First-principles data

Formula & Symmetry & Case & Theory & Remark & Result & experimental value \\
\hline
orthorhombic Ta-V-Mo compound TaVMo$_2$ & Cmmm & - & PBEsol & - & min. optical phonon freq. at Γ (imag. as negative) 104.5 1/cm; electron-phonon interaction constant lambda 0.347; electron MFP at room temperature 10.47 nm & - \\
monoclinic rhodium copper telluride (RhCuTe$_4$) & P2/m & uniaxially strained by +1.6% along [100], zero transverse strain & SevenNet-l3i5 (machine-learned potential) & - & E$_{strained}$ − E$_{unstrained}$ 1.109 meV per atom; uniaxial stress (tension positive) 0.866 GPa & - \\
tetragonal barium silver sulfide (BaAg$_2$S$_2$) & I4/mmm & - & MS1 & - & volume 22.8 Å³ per atom & BaAg2S2 (P-3m1): volume = 23.97 Å³/atom (diffraction) \\
tetragonal Ta-V-Pt compound Ta$_2$VPt & P4/mmm & - & MACE-MPA-0 (machine-learned potential) & - & E$_{form}$ -0.31 eV atom⁻¹ & - \\
tetragonal yttrium scandium gallium nitride (YScGa$_2$N$_4$) & P4/mmm & - & PBEsol & - & E$_{form}$ -0.84 eV atom⁻¹ & - \\
trigonal Sn$_3$Ge$_2$S$_{10}$ & P$\bar{3}$m1 & (0001) in-plane biaxial strain of -1.6% & r²SCAN+rVV10 & without LO-TO splitting & ω$_{max}$(Γ) 393 1/cm & - \\
rhombohedral B$_5$P$_3$BiSb & R3m & - & PET-OMat-S (machine-learned potential) & - & min. optical phonon freq. at Γ (imag. as negative) 65.38 1/cm & - \\
K2ThSnSe2S2 & P2/m & - & HSE06 & doubtful: it includes the strain energy of another functional's geometry & excess enthalpy over a mechanical mixture of P2/m K$_2$ThSnSe$_4$ and P2/m K$_2$ThSnS$_4$ 20.99 meV per atom & - \\
InSiTe3 & P-31m & -2.4% uniaxial strain along [1-100], other dimensions held & rVV10 & without LO-TO splitting & ω$_{max}$(Γ) 458 1/cm & - \\
thortveitite-type Sc$_2$Ge$_2$O$_7$ & C2/m & - & PBEsol & - & Hill shear modulus 55.30 GPa; aggregate Young's modulus Y (VRH) 147.7 GPa; ν$_H$ 0.335; polycrystalline longitudinal elastic wave velocity v$_l$ 7.278 km s⁻¹; aggregate shear-wave velocity V$_S$ 3.624 km s⁻¹ & - \\
monoclinic titanium telluride (Ti$_5$Te) & C2/m & - & r²SCAN+SOC & - & DOS within ~0.2 eV of E$_F$ 0.958 states/eV per atom & - \\
monoclinic tin selenide (SnSe$_2$) & P2$_1$ & - & PBEsol & without LO-TO splitting & ω$_{max}$(Γ) 236 1/cm & - \\